First-principles data

formula  symmetry  system  functional  remark  volume per atom [Å3/atom]  expt.
UPTe  P4/nmm  -  SevenNet-l3i5 (machine-learned potential)  doubtful: it relaxed to a cell whose proportions differ from the given one's by over 8%  24  UPTe (I4/mmm): volume = 23.85 Å³/atom (diffraction)
CoCl<sub>3</sub>  P-31m  -  DFT-LDA  -  19  -
BaSrPt  P4/nmm  -  PET-MAD-S 1.6 (machine-learned potential)  -  34  -
Fe4Pd3Pt2  Imm2  -  r2SCAN meta-GGA  -  14  -
NaHg<sub>2</sub>GaO<sub>4</sub>  I-42m  -  HSE06 hybrid DFT  -  15  -
BaCeCo2O6  P4/mmm  -  r2SCAN meta-GGA  -  11  -
Sr<sub>4</sub>PBiO  I4mm  -  revTPSS  -  30  -
ZnN<sub>6</sub>  C2  pressure: 6 GPa  PET-MAD-S 1.6 (machine-learned potential)  -  11  -
PtS  F-43m  -  r2SCAN meta-GGA  -  19  PtS (P42/mmc): volume = 18.36 Å³/atom (diffraction)
PdN<sub>2</sub>F<sub>14</sub>  I4/m  -  DFT-LDA  -  11  -
TiC  P-6m2  -  WC  -  11  TiC (Fm-3m): volume = 10.13 Å³/atom (diffraction)
Nb<sub>2</sub>VNi  Ama2  [010] axis strained uniaxially by +0.8%  PET-MAD-S 1.6 (machine-learned potential)  -  15  -
In<sub>8</sub>N<sub>3</sub>As<sub>4</sub>Sb  P3m1  -  DFT (PBEsol)  -  24  -
Pt<sub>2</sub>NiAl<sub>3</sub>  P-4m2  pressure: 12 GPa  EAM (force field)  -  15  -
NaKMg<sub>2</sub>BiSb  Aem2  -  DFT (PBEsol)  -  30  -
LaCr<sub>4</sub>Se<sub>8</sub>  R-3m  FM  DFT (PBEsol)  -  23  -